Q: What does LAK give for D019 GeMn3 (+1.5% uniaxial deformation along [0001])?
A: The electronic DOS in a window of about ±0.2 eV centered on the Fermi energy is 0.678 states/eV per atom, the spin polarisation in the vicinity of the Fermi level is -41.73 % and the maximum spin magnetic moment on a single atom is 3.652 Bohr magnetons.
Measurements on unstrained GeMn3 (hexagonal, P63/mmc) find an ordered moment of 2 μB (for Mn, neutron diffraction).

Task: estimate the LDA result for the Hf-Mn-In compound Hf2MnIn [P4/mmm] (remark: doubtful: it includes the strain energy of another functional's geometry).
Answer: enthalpy of formation -0.2 eV per atom

Task: estimate the PBEsol+D4 result for C3H3BrO2 [Cmc21] (under 2 GPa).
Answer: volume per atom 10 Å³/atom
When C3H3BrO2 (Cmc21) at ambient pressure is measured, the volume is 12.60 Å³/atom (291 K, diffraction).

Task: estimate the SCAN+rVV10 result for C18H12 [C2/c] (at 2 GPa).
Answer: calculated bandgap energy 2.4 eV
Measurements on C18H12 (C2/c) at ambient pressure find an optical gap of 3.3 eV (20 K, transmission EELS).

Task: estimate the HSE06 result for L12 AgCu3 [Pm-3m].
Answer: electronic DOS in a window of about ±0.2 eV centered on the Fermi energy 0.263 states/eV per atom

Q: What does r²SCAN give for TaWMoN3 (tantalum tungsten molybdenum nitride) [R3] (+1.5% uniaxial deformation along [0001])?
A: The length of lattice vector a is 4.951 angstrom, the cell parameter along the c axis is 17.61 angstrom, the mass density is 13.40 g/cm^3, the average distance from each atom to its closest neighbor is 2.193 angstrom, the shortest N–neighbor distance in the first coordination shell is 2.187 angstrom and the longest center-to-vertex distance in the N coordination polyhedron is 2.231 angstrom.

Q: What does PET-MAD-S 1.6 (machine-learned potential) give for RbAlP (rubidium aluminum phosphide) [C2/m]?
A: The volume per atom is 26 Å³/atom.

Task: estimate the PBEsol result for lithium orthoniobate [I-42m].
Answer: ε_s 7
Experimentally, Li3NbO4 (phase not stated) has a static permittivity of 15.8 (ceramic, at microwave frequency, sintered at 930 °C for 2 h).

Q: What does r²SCAN give for Ca2Cu6P5 (calcium copper phosphide) [I4/mmm] (biaxially strained by -1.6% in the (001) plane)?
A: The electronic DOS in a window of about ±0.4 eV centered on the Fermi energy is 0.189 states/eV per atom, the strain energy is 4.723 meV per atom and the avg. in-plane stress (+ = tension) is -2.945 GPa.

Task: estimate the r²SCAN result for PuGa2 [P6/mmm].
Answer: enthalpy of formation -0.6 eV per atom
Measurements on it find a formation enthalpy of -189.9 kJ/mol (solution calorimetry).

Task: estimate the mBEEF result for Ca3Ga3O14SbSi2 [P321] ((0001)-plane biaxial strain: +3%, cell clamped out of plane).
Answer: calculated minimum direct energy gap 4.194 eV

Task: estimate the EAM (force field) result for the Ti-Mo compound Ti4Mo [I4/m] (+1.5% uniaxial deformation along [100]).
Answer: strain energy 0.953 meV per atom and axial stress under uniaxial loading (tensile positive) 1.153 GPa